KAlSe<sub>2</sub> (No. 5)
functional: DFT-PBEsol
bulk modulus B<sub>0</sub>: 15 GPa

BZO (No. 140)
functional: rVV10
average volume per atom: 15.2 Å³ per atom
experiment: BaZrO3 (Pm-3m): volume 14.73 Å³/atom (diffraction)

AlGa<sub>3</sub>S<sub>6</sub> (No. 1)
functional: PET-OMat-S+D3(BJ) (machine-learned potential)
bulk modulus B<sub>0</sub>: 38 GPa

Sr<sub>3</sub>AsSb (No. 59), lattice parameters set to Sr<sub>3</sub>AsBi values
functional: TPSS
calculated bandgap: 0.94 eV

Ta3Nb2 (R-3m)
functional: PET-OMat-S (machine-learned potential)
average volume per atom: 18.3 Å³ per atom

Ga<sub>2</sub>Al<sub>3</sub>N<sub>5</sub> (No. 160)
functional: DFT-PBEsol
stiffness matrix element C13: 84.86 GPa
stiffness matrix element C33: 418.5 GPa
stiffness matrix element C44: 97.26 GPa
Voigt-Reuss-Hill Poisson ratio ν<sub>VRH</sub>: 0.259
theoretical Vickers hardness (H<sub>v</sub>, empirical model): 17.03 GPa
longitudinal wave velocity of the polycrystalline aggregate: 8.825 km s⁻¹

SnB2TiO6 (R-3)
functional: DFT-r2SCAN
remark: without LO-TO splitting
highest Γ-point phonon frequency: 1223 cm⁻¹

WRh<sub>2</sub>Al (No. 139)
functional: DFT-PBEsol
remark: doubtful
ab-plane electron-phonon resistivity at 300 K: 60.98 μΩ·cm
c-axis electron-phonon resistivity at 300 K: 86.33 μΩ·cm
electron-phonon coupling parameter: 2.536
conduction-electron mean free path at 300 K: 1.993 nm

Au<sub>6</sub>BSn<sub>2</sub> (No. 225)
functional: DFT-PBEsol
calculated bandgap: 0.00 eV

Ra<sub>4</sub>SrO<sub>5</sub> (No. 87), lattice parameters set to Ba<sub>4</sub>SrO<sub>5</sub> values
functional: DFT-HSE06
calculated bandgap: 3.09 eV

yttrium dicarbide (No. 191), lattice parameters set to YB<sub>2</sub> values
functional: MACE-MPA-0 (machine-learned potential)
remark: without LO-TO splitting
highest Γ-point phonon frequency: 161 cm⁻¹

BaSr4Ca (P4/mmm)
functional: SCAN+rVV10
average volume per atom: 54.1 Å³ per atom

AuSnAs (No. 160)
functional: DFT-HSE06
remark: doubtful: it includes the strain energy of another functional's geometry
formation energy: -0.05 eV atom⁻¹

GeGaSbSe (No. 156)
functional: r²SCAN+rVV10
calculated direct band gap: 0.546 eV

SnPtO<sub>4</sub> (No. 109)
functional: DFT-PBEsol
formation energy: -1.13 eV atom⁻¹

LaCu<sub>2</sub>SnGe (No. 107)
functional: HISS
average volume per atom: 19.9 Å³ per atom

Ge<sub>3</sub>Se<sub>4</sub>O<sub>2</sub> (No. 1), (010) plane strained biaxially by +1.2%
functional: DD-r²SCANH
calculated bandgap: 2.51 eV

LaNiGe (No. 109)
functional: SCAN+rVV10
density of states within about 0.2 eV of the Fermi energy: 0.712 states/eV per atom

Mg<sub>3</sub>AuZn<sub>2</sub> (No. 123)
functional: PET-MAD-S 1.6 (machine-learned potential)
softest optical mode frequency at q = 0 (negative if unstable): 76.54 cm⁻¹

alpha-zinc diphosphide (No. 96)
functional: DFT-r2SCAN
softest optical mode frequency at q = 0 (negative if unstable): 60.25 cm⁻¹
average high-frequency dielectric constant: 9.009
n<sub>∞</sub> (orientational average): 3.002
experiment: refractive index 3.28 (single crystal, at 632.8 nm, in the basal plane, 293 K)

MgAgGaTe<sub>3</sub> (No. 8)
functional: DFT (LDA)
remark: doubtful: the gap is so narrow that the bands may be crossed or inverted
calculated bandgap: 0.12 eV

In<sub>5</sub>As<sub>3</sub>SO<sub>2</sub> (No. 25)
functional: SevenNet-l3i5 (machine-learned potential)
Θ<sub>D</sub> (elastic): 193.8 K

SrRhGa (P4/nmm), +0.75% biaxial strain in the (001) plane
functional: HISS
softest optical mode frequency at q = 0 (negative if unstable): 92.87 cm⁻¹

LaPtC<sub>2</sub> (No. 38)
functional: DFT (LDA)
remark: doubtful: it includes the strain energy of another functional's geometry
formation energy: -0.27 eV atom⁻¹

ZnNi<sub>2</sub>In (No. 194)
functional: DFT-PBEsol
bulk modulus B<sub>0</sub>: 140 GPa

Ta<sub>5</sub>Pt (No. 12), biaxially strained by +1.5% in the (100) plane, cell otherwise fixed
functional: DFT-r2SCAN
remark: without LO-TO splitting
highest Γ-point phonon frequency: 179 cm⁻¹

Al<sub>5</sub>As<sub>3</sub>Se<sub>3</sub> (No. 25)
functional: DFT-HSE06
calculated bandgap: 2.13 eV

VCuAl (I4mm)
functional: DFT-PBEsol
average volume per atom: 12.9 Å³ per atom

aluminium niobate (No. 13), biaxially strained by +2% in the (100) plane, cell otherwise fixed
functional: PET-MAD-S 1.6+D3(BJ) (machine-learned potential)
E<sub>strained</sub> − E<sub>unstrained</sub>: 11.50 meV atom⁻¹
average in-plane stress (σ<sub>xx</sub> + σ<sub>yy</sub>)/2 (tensile > 0): 8.959 GPa

vanadium disilicide (No. 70)
functional: DFT-HSE06
average volume per atom: 12.4 Å³ per atom
experiment: VSi2 (P6422): volume 12.82 Å³/atom (diffraction)

MgSc2Cd (P4/mmm), on the lattice of MgSc2In
functional: PET-OMat-S (machine-learned potential)
softest optical mode frequency at q = 0 (negative if unstable): 116.8 cm⁻¹

HfMoSn (No. 139)
functional: DFT-HSE06
remark: without LO-TO splitting
highest Γ-point phonon frequency: 241 cm⁻¹